Simulation summary

We ran r2SCAN meta-GGA on a neutral Pb interstitial (Pbᵢ) in phoenicochroite (CrPb₂O₅) (32-atom supercell, referenced to the pure elements) and found that its E_form is 2.21 eV.
When the (100) surface of Sn2ZnO3 (space group C2/m) (8.9 Å film) is calculated with HSE06@PBE, the theoretical direct gap Eg,dir is 2.934 eV.
We ran PET-OMat-S (machine-learned potential) on Nb4N5 (space group I4/m) and found that its formation enthalpy is -1.00 eV/atom.
When trigonal HfZr₃N₄ (space group No. 164) is calculated with PET-OMAD-S (machine-learned potential), the VRH shear modulus G is 147.2 GPa, the Hill-averaged Young's modulus is 364.0 GPa, the c11 is 433.1 GPa, the c12 is 146.0 GPa, the c13 is 115.3 GPa and the c33 is 453.2 GPa.
When a neutral As vacancy (site 1 of 3) in Al5GaNP2As3 (space group Cm) (36-atom cell, from the pure elements) is calculated with PET-OMat-S (machine-learned potential), the E_form is 2.49 eV.
When the neutral S vacancy (V_S) (site 3 of 5) in trigonal ZrSn₄S₁₀ (space group No. 164) (45-atom supercell, referenced to the pure elements) is calculated with DFT-LDA (remark: doubtful: it includes the strain energy of another functional's geometry), the E_form is 1.73 eV.
We ran PET-OMat-S (machine-learned potential) on neutral antisite Ga on the Se sublattice (Ga_Se) (site 2 of 3) in trigonal Ga₄TeSe₃ (space group No. 156) (32-atom supercell, referenced to the pure elements) (remark: doubtful: it includes the strain energy of another functional's geometry) and found that its E_form is 2.69 eV.
When the (001) surface of high-temperature clinoenstatite (MgSiO3) (space group C2/c) (9.8 Å film) is calculated with PBE+D3, the theoretical electronic band gap is 3.07 eV. When bulk MgSiO3 (enstatite, Pbca) is measured, the band gap is 8.8 eV (300 K, normal-incidence specular reflectance).
We ran GGA-PBEsol on a slab cut parallel to the (010) plane of Si₂N₂O (disilicon dinitride oxide) (with a thickness of about 8 Å) and found that its theoretical direct gap Eg,dir is 3.109 eV.
When triclinic BiP₆ (space group No. 2) is calculated with rev-vdW-DF2, the density of states within about 0.4 eV of the Fermi energy is 0.372 states/eV per atom.
When a slab cut parallel to the (100) plane of Ti₂Mo₃ (parent-cubic {211} orientation, thickness of about 13 Å, with replacement of the outermost titanium by niobium) is calculated with GGA-PBE (remark: doubtful), the density of states within about 0.2 eV of the Fermi energy is 0.836 states/eV per atom.
When TiMoN2 (space group P-6m2) is calculated with vdW-DF-cx, the density of states within about 0.4 eV of the Fermi energy is 0.326 states/eV per atom.
We ran GGA-PBE on orthorhombic HfTi₂Ta₃N₆ (space group No. 25) and found that its density of states within about 0.4 eV of the Fermi energy is 0.419 states/eV per atom.
When hexagonal TaSiC₂ (space group No. 186) is calculated with GGA-PBE, the density of states within about 0.2 eV of the Fermi energy is 0.344 states/eV per atom, the VRH shear modulus G is 102.5 GPa, the Hill-averaged Young's modulus is 262.1 GPa, the c11 is 381.6 GPa, the c12 is 111.1 GPa and the c13 is 113.7 GPa.
We ran SevenNet-0 (machine-learned potential) on tetragonal SnPbS₂ (space group No. 123) and found that its mean atomic volume is 26.0 Å³ per atom.
When the neutral Ti vacancy (V_Ti) in alpha-titanium trichloride (32-atom supercell) is calculated with DFT-LDA, the net μ_spin per cell is 3.685 μ_B and the maximum local spin moment is 0.894 μ_B.
We ran Tersoff (force field) on cubic Si₃Ge₅ (space group No. 215) and found that its mean atomic volume is 21.6 Å³ per atom.
When the (11-20) surface of Si2CGe (space group R3m) (6.9 Å film) is calculated with r2SCAN meta-GGA (remark: doubtful: it includes the strain energy of another functional's geometry), the E_surf is 0.75 J/m^2.
When monoclinic Tl₃AlGa₂Se₅Te (space group No. 8) is calculated with PBE+D3(BJ), the VRH shear modulus G is 15.04 GPa, the Hill-averaged Young's modulus is 37.94 GPa, the highest Gamma-point phonon wavenumber of the calculated cell is 375.7 cm^-1, the mixing energy relative to Tl₃Ga₃Se₅Te and Tl₃Al₃Se₅Te in the Cm structure is -3.332 meV/atom and the polycrystalline Poisson's ratio ν (Hill average) is 0.262.
When the (001) surface of cuprostibite (dicopper antimonide) (6.2 Å thick film) is calculated with GGA-PBEsol (remark: doubtful), the density of states within about 0.2 eV of the Fermi energy is 0.368 states/eV per atom.
We ran GGA-PBE on monoclinic Pt₃ZnSO₅ (space group No. 6) and found that its formation enthalpy is -0.61 eV/atom.
We ran GGA-PBEsol on N replacing O (N_O) (site 1 of 2) in tetragonal BaEuTi₂O₆ (space group No. 123) (doped with 8.33% nitrogen) and found that its density of states within about 0.4 eV of the Fermi energy is 0.319 states/eV per atom, its degree of spin polarisation around EF is 99.22 %, its net μ_spin per cell is 13 μ_B and its maximum local spin moment is 6.310 μ_B.
We ran GGA-PBEsol on neutral antisite Ga on the Al sublattice (Ga_Al) (site 2 of 2) in trigonal GaAl₂Sb₃ (space group No. 156) (24-atom supercell) and found that its mean outward relaxation of the nearest neighbours around the defect is -0.012 Å and its max. displacement of host atoms is 0.017 Å.
When Hf2CoNi2PtSi4 (space group Cm) is calculated with GGA-PBEsol, the theoretical electronic band gap is 0.00 eV.
When the (0001) surface of SnO2 (space group P3221) (10.6 Å film) is calculated with PBE+D3, the electron affinity is 5.59 eV. Experimentally, SnO2 (P42/mnm) has an electron affinity of 4.8 eV.
When the (010) surface of orthorhombic VW₂Ge₂Si₄ (space group No. 69) (4.0 Å thick film) is calculated with GGA-PBE, the average nearest-neighbour interatomic distance is 2.522 Å, the film thickness measured between the outermost atomic centers is 2.726 Å and the minimum atomic pair distance r_min is 2.412 Å.
When the neutral Mg vacancy (V_Mg) in trigonal MgZn₂Se₃ (space group No. 156) (24-atom supercell, referenced to the pure elements) is calculated with MACE-MPA-0+D3(BJ) (machine-learned potential), the E_form is 4.06 eV.
We ran GGA-PBE on B20 rhodium germanide (space group No. 198) (remark: doubtful) and found that its density of states within about 0.2 eV of the Fermi energy is 0.216 states/eV per atom.
When Ag replacing Hg (Ag_Hg) in hexagonal MgPtHgSi (space group No. 186) (1 in every 8 substituted) is calculated with PET-OMAD-S (machine-learned potential), the substitution energy is -0.48 eV.
When 4H-barium ruthenate (space group No. 194) is calculated with GGA-PBEsol, the lattice parameter along the a axis is 5.675 Å and the length of lattice vector c is 9.439 Å. In the lab, it shows a = 5.729, c = 9.5 Å (4-layer polytype, single crystal, single-crystal X-ray diffraction).
When the neutral W vacancy (V_W) in a sheet of WS₂ (tungsten disulfide) (36-atom supercell, W-rich conditions) is calculated with SevenNet-0 (machine-learned potential), the E_form is 3.82 eV.
When HfSi2GeO8 (space group P-1) is calculated with GGA-PBE, the mean atomic volume is 9.6 Å³ per atom.